Calculated properties

[r²SCAN] Ni3Sc12N12H2 (space group Immm): volume = 11 Å³ per atom
[HSE] TiO2 (space group Pbcn): volume = 10 Å³ per atom [experiment: TiO2 (P42/mnm): volume = 10.39 Å³/atom (diffraction)]